Computed values

* HgMg5Te6 (Cm, no. 8): WC (remark: doubtful: it includes the strain energy of another functional's geometry) E_form -0.71 eV per atom
* Mg2PdZn (P4/mmm), -3% uniaxial strain along [110]: PBEsol V/N 16.2 Å³ per atom
* ZrSnS4 (P3m1, no. 156): LDA calculated VBM–CBM gap 0.75 eV
* vacancy-ordered double perovskite Cs2SnCl6 (Fm-3m, no. 225): PBEsol crystallographic density Dx 3.581 g/cm^3, average nearest-neighbor distance ⟨dNN⟩ 2.720 Å, unit-cell parameter a 10.35 Å, mean first-shell distance at the Cl site 2.451 Å; vs measured: a = 10.392 Å (synchrotron powder X-ray diffraction)
* GaAlNP (R3m, no. 160), 5 GPa: PET-MAD-S 1.6 (machine-learned potential) minimum optical phonon frequency ω_min at the Γ point (imaginary modes negative) 121.2 cm-1
* CsAgO (Cmcm, no. 63): PBE+D3 V/N 30.8 Å³ per atom; vs measured: CsAgO (I4/m): volume 27.01 Å³/atom (diffraction)
* Si3C2Ge (Imm2, no. 44): PBEsol V/N 13.0 Å³ per atom
* AgHZnP2O7 (P-1, no. 2): MACE-MPA-0 (machine-learned potential) modulus of rigidity (Hill average) 19.79 GPa, Young's modulus (Voigt–Reuss–Hill average) 50.90 GPa, ν (Hill average) 0.286, polycrystalline longitudinal elastic wave velocity vl 4.062 km/s, vt (polycrystal) 2.224 km/s, Debye characteristic temperature from elastic data 322.1 K
* GeSSe, sheet, +1% biaxial strain in its plane: HSE06 calculated minimum direct band gap 1.420 eV
* double perovskite Sr2MgMoO6 (I4/m, no. 87), ε_[100] = -2.4%, uniaxial: PET-OMat-S (machine-learned potential) minimum optical phonon frequency ω_min at the Γ point (imaginary modes negative) 41.43 cm-1
* rock-salt PbTe (Fm-3m, no. 225): HSE03 calculated VBM–CBM gap 0.94 eV; vs measured: band gap 0.32 eV (direct)
* GaAlSe3 (Cm): AM05 electron effective mass 0.18 m0